First-principles data

* scandium platinum silicide (ScPt2Si) (Cmcm), (1 3 0) face: the study of adsorption in HSE06 (starting from r²SCAN's structures) HSE06 adsorption energy of H -0.71 eV, CO adsorption energy (HSE06) -1.12 eV, HSE06 adsorption energy difference E_ads(H) − E_ads(CO) 0.41 eV
* perovskite BaZrS3 (Pnma): r²SCANh computed energy band gap 1.88 eV; vs experiment: band gap 1.78 eV (powder, diffuse reflectance)
* titanium zinc germanide (TiZn2Ge) (P4/mmm), (1 1 0) face: r²SCAN vacuum work function 3.99 eV
* Ba2PdCu (R3m): r²SCAN rigidity modulus 6 GPa, E 17 GPa
* Rh-Cr-Sn compound Rh2CrSn (I4/mmm): r²SCAN incompressibility 188 GPa
* potassium platinum telluride (K2PtTe2) (Immm): HSE06 computed smallest direct band-gap energy E_g,dir 2.17 eV, computed SOC-corrected band gap 1.41 eV
* (C4H4N2)(C2I2) (P-1): r²SCAN ε_∞ (r2SCAN) 3.46
* La-Zr compound La31Zr (Pm-3m): r²SCAN mass density 6.27 g/cc, energy of cohesion 3.96 eV atom⁻¹
* tantalum molybdenum boride (TaMoB) (Cmcm), (0 1 0) face: r²SCAN E_surf 3.84 J m⁻²
* Pu-Ag compound PuAg2 (Immm): r²SCAN formation enthalpy -0.10 eV atom⁻¹
* lead mercury titanium oxide (Pb7HgTi12O32) (Cm): HSE06+D3 formation enthalpy -2.51 eV atom⁻¹
* Cu3Sn (P63/mmc): r²SCAN+rVV10 magnetic moment per atom 0.00 Bohr magnetons per atom